Computed values

Task: estimate the GGA-PBE result for ordered Hf0.5Ti0.5Ge (space group R-3m, no. 166).
Answer: mean atomic volume 19 Å³ per atom

Task: estimate the HSE06@PBE result for YNbO4 (space group Cmmm, no. 65).
Answer: computed band gap Eg 4.3 eV
In the lab, YNbO4 (C2/c) shows an optical gap of 4.4 eV (at an unstated temperature, from Tauc plots of transmittance, on a single crystal).

Q: What does HSE give for wurtzite BeO (space group P63mc, no. 186)?
A: The computed lowest direct bandgap is 9.517 eV.
In the lab, it shows a band gap of 10.6 eV.

Q: What does SevenNet-0 (machine-learned potential) give for Ca2Al3As3 (space group P4mm, no. 99)?
A: The lowest zone-center optical phonon frequency (negative if imaginary) is 35.71 1/cm.

Q: What does GGA-PBEsol give for Al2NP (space group R3m, no. 160) ((0001) in-plane biaxial strain of +3%, no out-of-plane cell relaxation)?
A: The lowest zone-center optical phonon frequency (negative if imaginary) is 150.6 1/cm.

Task: estimate the SevenNet-l3i5 (machine-learned potential) result for Mn2FeNi (space group P4mm) (+4.5% uniaxial strain along [100]).
Answer: strain energy per atom 14.26 meV atom⁻¹ and uniaxial tensile stress (negative in compression) 8.122 GPa

Q: What does r2SCAN+SOC give for B2 AlIr (space group Pm-3m) (remark: doubtful)?
A: The electronic DOS in a window of about ±0.2 eV centered on the Fermi energy is 0.221 states/eV per atom.

Q: What does HSE give for tetragonal AgI?
A: The computed band gap Eg is 2.0 eV.
In experiments on AgI (phase not stated), the band gap is 2.82 eV.

Task: estimate the GFN1-xTB (tight binding) result for TaWMo2Se8 (space group Cm, no. 8) (remark: without LO-TO splitting).
Answer: ω_max(Γ) 298 1/cm

Task: estimate the GGA-PBE result for KDyS2 (space group R-3m, no. 166).
Answer: net magnetic moment μ 1.2 μB/atom

Task: estimate the GGA-PBEsol result for a two-dimensional (2D) nanosheet of ordered Hf0.5Zr0.5NBr (εyy = +6%, other strain components zero, y in-plane and ⊥ shortest lattice vector).
Answer: CBM effective mass 0.65 m₀

Q: What does SevenNet-l3i5 (machine-learned potential) give for t-ZrO2?
A: The ΔE relative to P21/c is 41.81 meV atom⁻¹.

Task: estimate the GGA-PBE result for Sr2CaHf2O7 (space group I4mm).
Answer: hole eff. mass (directional harmonic avg.) 1.387 m₀

Q: What does GGA-PBEsol give for BaSrHf2O6 (space group Fm-3m)?
A: The CBM effective mass is 0.46 m₀.

Task: estimate the MACE-MPA-0+D3(BJ) (machine-learned potential) result for Ta2O5 (space group Cm) (+3% uniaxial strain along [001]).
Answer: mean atomic volume 13 Å³ per atom
Measurements on unstrained Ta2O5 (Pmmm) find a volume of 12.73 Å³/atom (diffraction).

Q: What does WC give for Cs5RbI6 (space group P2/m, no. 10)?
A: The ΔHf is -1.9 eV per atom.